First-principles data

Ca7Si16O39 (P-3) by DFT-r2SCAN => ε_∞ 2.26, lowest zone-centre optical mode frequency 58 cm⁻¹, top of the phonon spectrum at Γ with the LO–TO correction applied 1250 cm⁻¹
CuNbO3(10-11) slab (R-3c) by DFT-r2SCAN => surface formation energy 0.8 J/m^2
Pt2ThSe4 (P42/mmc) by DFT-r2SCAN => calculated band gap 0.6 eV
LiVRuSi (F-43m) by DFT-r2SCAN => formation energy from the elements -0.5 eV atom⁻¹
Na4HgP2 (R-3m) by HSE06+D3 => formation energy from the elements -0.4 eV atom⁻¹
ScZr7Ru (P1), no spin by DFT-r2SCAN => crystallographic density D_x 6.55 g cm⁻³, cohesive energy per atom 5.70 eV atom⁻¹, N(E_F) 1.006 per eV per atom
TmS (Fm-3m) by DFT-r2SCAN => bulk modulus B_0 112 GPa
AlSBr (P213) by DFT-r2SCAN => calculated smallest valence-to-conduction band separation at the same k-point 3.90 eV
RuNbN (P4/nmm) by DFT-r2SCAN => V/N 12 Å³/atom
ZrRuRhAl (P63mc) by Meep, on r2SCAN => wire-grid polarizer extinction ratio at 365 nm 32.7 dB, transmission of the wire grid at 365 nm 65 %
Hf2GaC (P63/mmc) by DFT-r2SCAN => bulk modulus B_0 150 GPa
ReOsGaAl2Si (C2) by HSEsol => calculated band gap 1.4 eV
Ti6NbCN6 (P63/mmc) by DFT-r2SCAN => elastic shear modulus 205 GPa, elastic modulus 499 GPa
Ni7BeGe4 (Pm) by DFT-r2SCAN => V/N 11 Å³/atom
LaSbS3 (P21/c) by r2SCANh => calculated band gap 2.3 eV
Ca2ZnAs2(001) slab (Pm) by DFT-r2SCAN => surface formation energy 0.8 J/m^2
copper cobaltite (I41/amd) by r2SCAN+U => IR intensity of the strongest mode 1057 km/mol per formula unit, volume-normalised total infrared band strength 47.71 km/mol per Å³, strongest IR peak intensity normalized to the sum of all IR intensities 34 %, highest Γ-point phonon frequency without LO–TO splitting 707 cm⁻¹; vs experiment: CuCo2O4 (alloy, Fd-3m): highest zone-centre phonon = 681 cm⁻¹ (Raman at room temperature)
Mo5GeB2 (I4/mcm) by DFT-r2SCAN => crystallographic density D_x 9.27 g cm⁻³, decomposition energy ΔE_d (compound minus competing phases) 25 meV atom⁻¹, cohesive energy per atom 5.85 eV atom⁻¹, N(E_F) 0.59 per eV per atom
NiCo2(AsO4)2 (P21/c) by r2SCAN+U => V/N 12 Å³/atom
Sn2GeTe3 (P3m1), temperature: 600, bands: hse06, carriers: electrons, doping: 19 by phonons at Γ and the response to a field (r2SCAN) => AMSET input static dielectric constant ε_0 122.4, effective polar-optical-phonon (POP) energy 16 meV
Sc2GeSb (Cmcm), spin-orbit: if heavy by Eliashberg theory (on r2SCAN's linear response, with PBEsol's spin-orbit correction) => r2SCAN superconducting transition temperature from isotropic Eliashberg theory including any spin-orbit correction 0.0 K, superconducting transition temperature from anisotropic Eliashberg theory in r2SCAN, including any correction for spin-orbit coupling 0.0 K, EPC constant λ (r2SCAN, SOC-corrected where applicable) 0.27, ω_log (r2SCAN, with any SOC correction) 16.3 meV, r2SCAN electronic specific heat coefficient γ, including any spin-orbit correction 3.93 mJ/(mol K²), λ × mean-squared phonon energy 99 meV²
Lu2IBr5 (Fdd2), temperature: 300 by Boltzmann equation in PET-MAD, on a structure that the potential relaxed and DFT didn't => average phonon thermal conductivity at 300 K from Boltzmann transport with an ML potential 0.69 W/m·K, BTE-calculated κ_latt in the direction of easiest heat flow at 300 K (ML interatomic potential) 0.95 W/m·K, lowest principal lattice thermal conductivity (LTC) at 300 K from a phonon BTE calculation with a machine learning potential (MLP) 0.41 W/m·K, κ_L,max/κ_L,min at 300 K (MLIP, BTE) 2.31, mean lattice contribution to the thermal conductivity at 300 K with all elements monoisotopic (Boltzmann equation, machine-learnt potential) 0.69 W/m·K, average phonon linewidth-to-frequency ratio at 300 K from the Boltzmann transport equation with a machine-learned interatomic potential 2.77 %
copper(II) molybdate (C2/c) by r2SCAN+U => formation energy from the elements -1.5 eV atom⁻¹; vs experiment: CuMoO4 (P-1): formation enthalpy = -225 kcal/mol, or -1.63 eV/atom (298 K)
In6Ga (Pbcm) by DFT-r2SCAN => crystallographic density D_x 7.01 g cm⁻³, cohesive energy per atom 2.45 eV atom⁻¹, N(E_F) 0.41 per eV per atom
ScTiSbO6 (P42nm), temperature: 300, grain: 20 by Boltzmann equation in r2SCAN => Tr(κ_L)/3 at 300 K from DFT (r2SCAN) and the Boltzmann transport equation 12.58 W/m·K, smallest principal value of the lattice thermal conductivity tensor at 300 K from the Boltzmann transport equation with r²SCAN 12.43 W/m·K, anisotropy factor κ_lat(max)/κ_lat(min) at T = 300 K from the BTE with the r2SCAN meta-GGA 1.04, mean ratio of phonon line width to phonon frequency at 300 K (DFT-BTE, r2SCAN) 1.72 %, fractional contribution of intermode tunnelling to κ_ph at T = 300 K from the phonon Boltzmann equation in r2SCAN 5.05 %, direction-averaged κ_L (r2SCAN, 300 K, 20 nm grains) 4.9 W/m·K
ZnBeGeSiN4 (I-4) by DFT-r2SCAN => crystallographic density D_x 4.93 g cm⁻³, decomposition energy ΔE_d (compound minus competing phases) 39 meV atom⁻¹, cohesive energy per atom 4.95 eV atom⁻¹
RbKPdP2(111) slab (Cmc21) by r2SCAN+rVV10 (remark: may be polar) => surface formation energy 0.6 J/m^2
SrMg2Cd3 (P6/mmm) by DFT-r2SCAN => V/N 25 Å³/atom
ordered Cd0.5Zn0.5S (I-42d) by DFT-r2SCAN => ε_∞ (r2SCAN) 5.49
CsY6Bi2Te5 (P3m1) by DFT-r2SCAN => calculated band gap 0.0 eV
MgSn2Te3(11-22) slab (P-3m1) by r2SCAN+rVV10 => surface formation energy 0.4 J/m^2
Li3SrNiBi5 (P4/nmm) by r2SCAN+rVV10 => crystallographic density D_x 7.76 g cm⁻³, decomposition energy ΔE_d (compound minus competing phases) 145 meV atom⁻¹, cohesive energy per atom 2.77 eV atom⁻¹, N(E_F) 0.38 per eV per atom